Simulation summary

Calculations on ZnCo3 in P4/mmm with SCAN yield a net magnetic moment μ of 1.3 μB per atom.

Calculations on SnCr2MgO6 in R3 (on the lattice of MnCr2SnO6) with TASK yield a net magnetic moment μ of 0.6 μB per atom.

With PBEsol+SOC, we obtain for ordered TiCd0.75Hg0.25 in I4/mmm a net magnetic moment μ of 0.4 μB per atom.

With HSE06 hybrid DFT, we obtain for ULi3O4 in I4/mmm a net magnetic moment μ of 0.1 μB per atom.

With rev-vdW-DF2, we obtain for Fe3N2 in I4/mmm (+1.5% uniaxial strain along [100]) (remark: not the ground state) a net magnetic moment μ of 0.0 μB per atom.

Calculations on MoV2TiO6 in R3 with TASK (remark: doubtful) yield a net magnetic moment μ of 0.2 μB per atom.

Experimentally, unstrained CoFe2Ge (F-43m) has a saturation moment per atom of 1.35 μB (polycrystal, 5 K, SQUID magnetometry at 5 T). With DFT (PBEsol), we obtain for CoFe2Ge in P4/mmm (+1% biaxial strain in the (100) plane, other dimensions held) a net magnetic moment μ of 1.3 μB per atom.

With TM, we obtain for CmNi2 in Fd-3m a net magnetic moment μ of 0.0 μB per atom.